First-principles data

r2SCAN+U gives ZnMnO2 in Pmn21 a V/N of 13 Å3/atom. r²SCAN gives β-quartz-type FePO4 a heat of formation of -2.1 eV/atom. When FePO4 (heterosite, Pnma) is measured, the formation enthalpy is -299.6 kcal/mol. r²SCAN predicts that hexagonal HfCuGe in P-62m has a heat of formation of -0.5 eV/atom. r2SCAN+U gives orthorhombic NaFeAlF7 in Imma a V/N of 14 Å3/atom. PBE predicts that hexagonal Sc3Be3Al2B in P-62m has a volumetric mass density of 2.82 g/cm3, an energy of cohesion of 4.23 eV/atom and a density of states at the Fermi level of 0.41 per eV per atom. r²SCAN predicts that cubic K2ReCl6 has a heat of formation of -1.6 eV/atom. In experiments on it, the formation enthalpy is -1310.4 kJ/mol, or -1.509 eV/atom (298 K). PBE gives hexagonal Zr3Ti2Si3 in P6_3/mcm a net magnetic moment μ of 0.0 Bohr magnetons per atom. r²SCAN predicts that orthorhombic Ru2SiP in Pmn2_1 has a net magnetic moment μ of 0.0 Bohr magnetons per atom. r²SCAN gives Na2Ba(O2)2 in C2/m a net magnetic moment μ of 0.0 Bohr magnetons per atom. DD-r2SCANH with spin-orbit coupling gives BiI3 in P-31m an E_g^dir − E_g (DD-r2SCANH) of 0.00 eV. r²SCAN predicts that CaY2S4 in Fd-3m has a V/N of 27 Å3/atom. PBE predicts that hexagonal Rb3OI in P6_3/mmc has a V/N of 39 Å3/atom. r²SCAN predicts that tetragonal Ca2SiB2O7 in P-42_1m has a V/N of 10 Å3/atom. Experimentally, it has a volume of 10.19 Å³/atom (diffraction). r²SCAN gives cubic Na4Rh8Sn3 in Pm-3m (spin-restricted) a heat of formation of 0.0 eV/atom. HSE06 predicts that triclinic Hg2PtBr6 in P-1 has a calculated min. direct gap of 2.05 eV. HSE06 gives rhombohedral CdAl2Se4 in R-3m a calculated band gap E_g of 1.5 eV. Experiment gives CdAl2Se4 (I-4) a band gap of 3.08 eV (13 K, optical energy gap).